Simulation summary

formula, symmetry, case, method, remark, result, observed
RuO₂, Pa3̄, -, r2SCAN, -, "near-Fermi-level density of states (DOS, window half-width ≈ 0.4 eV) 0.518 states/eV per atom; GH 165.2 GPa; VRH-averaged elastic modulus E 421.3 GPa; elastic constant C11 509.0 GPa; elastic constant C12 213.4 GPa; elastic constant C44 178.0 GPa", C44 144 GPa (Brillouin scattering)
Ba2CuSe3, P-6, -, PBEsol+D3+SOC, -, "near-Fermi-level density of states (DOS, window half-width ≈ 0.2 eV) 0.959 states/eV per atom", -
GaIn₃PAs₃, Pm, under biaxial strain of +2.4% in the (100) plane, PET-MAD-S 1.6+D3(BJ) (machine-learned potential), -, strain energy per atom 7.232 meV per atom; average in-plane stress (tensile positive) 1.839 GPa, -
GeCrTe₃, -, "2D sheet, biaxial strain ε∥ = +1.2%", HSE06, -, electron affinity 4.36 eV, -
CsCl-type AuCs, -, at 4 GPa, GLLB-SC, -, calculated Eg 2.38 eV, AuCs (Pm-3m) at ambient pressure: optical gap 2.6 eV (optical absorption)
MoCaSr₂O₆, Fm3̄m, at 6 GPa, PBEsol, -, conduction-band effective mass 0.79 m0, -
Sc₂BiTiO₆, R32, at 6 GPa, PBE, -, largest on-site spin moment 0.287 μB, -
ZrPbO₃, Amm2, -, PBEsol, -, calculated Eg (direct) 2.853 eV, -
tetragonal LaC₂, -, -, PBEsol, -, "near-Fermi-level density of states (DOS, window half-width ≈ 0.2 eV) 0.332 states/eV per atom; Fermi-surface average of vF 7.460 10⁵ m/s", -
Ta₂O₅, Cmmm, "ε_biax = +2.25% in the (001) plane, all other strains zero", PBE, without LO-TO splitting, highest phonon wavenumber at q = 0 (without LO–TO splitting) 742 cm^-1, -
ZnMg₃O₄, Pmmm, -, PBEsol, -, calculated Eg 2.90 eV, -
CdZnO2, R3m, -0.5% biaxial strain in the (11-20) plane, PBE, without LO-TO splitting, highest phonon wavenumber at q = 0 (without LO–TO splitting) 517 cm^-1, -
HfGeO₄, Pmmm, -, PBE, -, calculated Eg (direct) 0.996 eV, -
MnCdS₂, Cm, uniaxial strain ε = -2.4% along [010], LDA, -, net spin moment 0.00 μ_B/atom, -
SrTaSbO6, F-43m, -, PBE, -, ΔHf -2.30 eV atom⁻¹, -
TiHfSr₂O₆, Amm2, -, PBE+rVV10L, doubtful: it includes the strain energy of another functional's geometry, ΔHf -3.34 eV atom⁻¹, -
AlCsSeTe, Fmmm, -, PBEsol, -, directional harmonic mean hole mass ⟨1/mh*⟩⁻¹ 0.480 m0, -
Cd₃S₂Se, P3̄m1, under biaxial strain of +1.5% in the (101̄0) plane, PBEsol, -, unit cell dimension c 9.657 Å; ρ_calc 6.350 g cm⁻³; mean nearest-neighbor separation 2.719 Å; smallest first-neighbour distance of selenium 2.794 Å; d_max from Se to its first coordination shell 2.817 Å; strain along the (101̄0) plane normal -1.443 %, -
Nb₄Ta₂C₃, C2/m, ordered C2/m structure with 39% unlike-atom pairs, LDA, -, ΔHf -0.57 eV atom⁻¹, -
GaCuAsCl, I2₁2₁2₁, under biaxial strain of -0.8% in the (100) plane, PBE, doubtful: the gap is so narrow that the bands may be inverted, conduction-band effective mass 0.08 m0, -
SbBN₂, R3m, -, RPBE, doubtful: it includes the strain energy of another functional's geometry, ΔHf 0.54 eV atom⁻¹, -
cubic ZrCaO₃, -, at 3 GPa, PBEsol, -, a 4.072 Å; ρ_calc 4.411 g cm⁻³; mean nearest-neighbor separation 2.204 Å; smallest first-neighbour distance of calcium 2.879 Å; d_max from Ca to its first coordination shell 2.879 Å; (V − V0)/V0 -1.719 %, "ZrCaO3 (Pm-3m) at ambient pressure: a = 4.02 Å (diffraction); ZrCaO3 (perovskite type, Pnma) at ambient pressure: density 4.621 g/cm³ (X-ray cell volume)"
w-BN, -, -, PET-OMAD-S (machine-learned potential), -, atomic volume 5.9 Å³ per atom, BN (F-43m): volume 5.91 Å³/atom (diffraction)
Sn₂Cu₃Ni₃, R3̄m, at 4 GPa, PBE, -, a 4.211 Å; unit cell dimension c 20.88 Å; ρ_calc 9.385 g cm⁻³; mean nearest-neighbor separation 2.567 Å; smallest first-neighbour distance of tin 2.560 Å; d_max from Sn to its first coordination shell 3.023 Å, -